Simulation summary

formula & symmetry & system & method & V/N [Å3/atom] & lab value \\
\hline
LiH$_3$S$_2$ & C2/m & - & r2SCAN+D3(BJ) & 16.2 & - \\
ordered In$_{0.5}$Ga$_{0.25}$Al$_{0.25}$Sb & Pm & - & PET-MAD-S 1.6 (machine-learned potential) & 32.1 & - \\
LiYPdSn & F-43m & - & DFT-r2SCAN & 18.9 & - \\
Hf$_2$PtS$_6$ & P-3m1 & - & MACE-MPA-0+D3(BJ) (machine-learned potential) & 20.4 & - \\
Tl2BaPtO4 & I-4m2, #119 & - & AM05 & 17.7 & - \\
InGaAlAs$_3$ & P3m1 & -3% [0001] uniaxial strain & DFT-r2SCAN & 24.2 & - \\
AuIn2 & Fm-3m & - & OFR2 & 23.3 & volume 22.91 Å³/atom (diffraction) \\
Sn$_6$Se$_2$TeS$_3$ & C2 & - & DFT-PBEsol & 25.7 & - \\
CrGe$_2$ & I4/mmm & - & DFT (LDA) & 13.0 & - \\
Li$_5$AgSb$_2$O$_8$ & P-4 & - & DFT-r2SCAN & 11.9 & - \\
La$_2$PdZnAs$_2$O$_2$ & P-4m2 & - & DFT-PBEsol & 18.1 & - \\
cherepanovite (RhAs) & - & - & DFT-HSE06 & 15.3 & volume 15.09 Å³/atom (diffraction) \\